With LDA, we obtain for In₂GaPSb₂ (space group P3m1) (remark: doubtful) a shear modulus (Hill average) of 28.02 GPa, a Young's modulus (Hill average) of 71.91 GPa, an elastic constant C11 of 95.87 GPa, an elastic constant C12 of 37.40 GPa, an elastic constant C13 of 30.76 GPa and an elastic constant C33 of 108.3 GPa. Calculations on ZnPbSeTe (space group P3m1) with GGA-PBE yield a calculated band gap of 0.7 eV. Calculations on CdZnAsI (space group R3m) with PBEsol+D3(BJ) yield a volume of 29 Å³ per atom. With rSCAN, we obtain for lutetium(III) sulfide (Lu₂S₃) (space group R3̄c) (+2% uniaxial strain along [11-20]) a calculated band gap of 2.8 eV. Experimentally, unstrained Lu2S3 (corundum, R-3c) has a band gap of 3.18 eV. Calculations on Sn₃SiO₈ (space group C2/m) (+1% biaxial strain in the (001) plane) with r²SCAN yield a volume of 11 Å³ per atom. With GGA-PBEsol, we obtain for ferrous sulfide (FeS) (space group P6₃/mmc) a density of 6.215 g/cm³, a mean distance to the nearest neighbour of 2.275 Å, a lattice constant a of 3.287 Å, a lattice constant c of 5.021 Å and a mean distance from the Fe site to its 6 nearest neighbours of 2.275 Å. Experiment gives FeS (troilite, P-62c) a density of 4.83 g/cm³. With r²SCAN, we obtain for K6ZnS4 (space group P63mc) a calculated band gap of 2.5 eV. With PW91, we obtain for MnFe₃ (space group P6̄m2) (remark: doubtful: it includes the strain energy of another functional's geometry) an energy of formation of 0.1 eV per atom. Calculations on cubic GeTe (space group Fm-3m) with PET-MAD-S 1.6 (machine-learned potential) yield a shear modulus (Hill average) of 37.43 GPa, a Young's modulus (Hill average) of 89.69 GPa, an elastic constant C11 of 148.0 GPa, an elastic constant C12 of 0.24 GPa, an elastic constant C44 of 22.86 GPa and a Poisson's ratio (Hill average) of 0.198. Measurements on GeTe (R3m) find a shear modulus of 23.4 GPa (ultrasonic pulse-echo time of flight) and a Young's modulus of 50.9 GPa (resonant ultrasound spectroscopy at room temperature). Measurements on GeTe (rhombohedral, R3m) find a Poisson's ratio of 0.25 (ceramic, 300 K, derived from ultrasonic sound velocities). Calculations on CsSnI₂Br (space group P4/mmm) (+2.4% biaxial strain in the (001) plane) with GGA-PBE (remark: doubtful) yield an energy relative to the unstrained cell of 6.213 meV/atom. With PBE+D3(BJ), we obtain for MgZn3S3Te (space group P3m1) a mean electron mass of 0.17 electron masses. With r²SCAN, we obtain for LaLuAl₂O₆ (space group P3̄m1) (+2.25% biaxial strain in the (11-20) plane, other dimensions held) a calculated smallest direct gap of 4.120 eV. Calculations on ScZn2 (space group I4/mmm) with PET-OMAD-S (machine-learned potential) yield a bulk modulus of 79 GPa. Calculations on ScAuGa (space group P6₃mc) with PET-MAD-S 1.6 (machine-learned potential) yield a shear modulus (Hill average) of 40.39 GPa, a Young's modulus (Hill average) of 105.6 GPa, an elastic constant C11 of 182.9 GPa, an elastic constant C12 of 99.55 GPa, an elastic constant C13 of 64.37 GPa and an elastic constant C33 of 87.08 GPa. Calculations on ZnSe (space group P63mc) with GGA-PBE yield a density of 5.087 g/cm³, a mean distance to the nearest neighbour of 2.482 Å, a lattice constant a of 4.053 Å, a lattice constant c of 33.11 Å and a mean distance from the Se site to its 4 nearest neighbours of 2.483 Å. In experiments on ZnSe (zincblende, F-43m), the density is 5.3 g/cm³ (300 K). Calculations on Co₃Ni₂Si₁₀ (space group I4/mmm) with GGA-PBEsol yield a volume of 13 Å³ per atom. Calculations on YAg₂ScH₈ (space group I4̄) with PET-MAD-S 1.6 (machine-learned potential) yield a lowest optical phonon at the zone centre (negative if imaginary) of 53.51 cm⁻¹. Calculations on BeSc₃PS₄ (space group P4̄3m) with GGA-PBE yield a calculated smallest direct gap of 1.315 eV. Calculations on Ge₃Si (space group P6̄m2) (+1% uniaxial strain along [0001]) with PET-OMAD-S (machine-learned potential) yield a volume of 22 Å³ per atom. Calculations on CdCoO₃ (space group P4/mmm) (at 2 GPa) with GGA-PBEsol yield a change in volume of -1.138 %. With WC, we obtain for CoCuAl₄ (space group P4/mmm) (at 2.5 GPa) a calculated band gap of 0.0 eV. With PET-MAD-S 1.6 (machine-learned potential), we obtain for Al₄PAs₃ (space group R3m) (-3% biaxial strain in the (0001) plane) an energy relative to the unstrained cell of 20.71 meV/atom and a mean in-plane stress, positive in tension of -5.262 GPa. Calculations on Cd₂InAlO₅ (space group P6₃/mmc) with MACE-MPA-0 (machine-learned potential) yield an energy of formation of -1.8 eV per atom. Calculations on NaZnP (space group P4/nmm) with LDA yield a calculated band gap of 0.8 eV. With GFN1-xTB (tight binding), we obtain for wurtzite InN (space group P63mc) (-0.5% biaxial strain in the (11-20) plane) a volume of 17 Å³ per atom. When unstrained InN (P63mc) is measured, the volume is 15.39 Å³/atom (diffraction). Calculations on HfZrGe₂O₈ (space group I4̄) (+1% uniaxial strain along [110], other dimensions held) with GGA-PBE (remark: doubtful) yield a hole mass (harmonic mean over directions) of 1.477 m_e. With GGA-PBE, we obtain for AuCu3-type ScPd₃ a volume of 16 Å³ per atom. Measurements on it find a volume of 15.63 Å³/atom (diffraction). Calculations on Ru₆MoSi₆ (space group P6/mmm) (on the lattice of Ni6MoSi6) with r²SCAN yield a calculated band gap of 0.0 eV. Calculations on Hg₂Zn₂S₃Se (space group Pm) with Stillinger-Weber (force field) yield a shear modulus (Hill average) of 24.31 GPa and a Young's modulus (Hill average) of 65.56 GPa. Calculations on La₂AgGaSb₄ (space group P4̄m2) with PET-OMAD-S (machine-learned potential) (remark: doubtful: it relaxed to a cell whose proportions differ from the given one's by over 8%) yield a lowest optical phonon at the zone centre (negative if imaginary) of 30.68 cm⁻¹. Calculations on Mo2SeTe3 (space group Pm) with MS2 yield a density of states within about 0.4 eV of the Fermi level of 0.311 states/eV per atom. Calculations on BAlAsSb (space group Pmm2) with PBEsol+SOC yield a calculated band gap of 0.0 eV.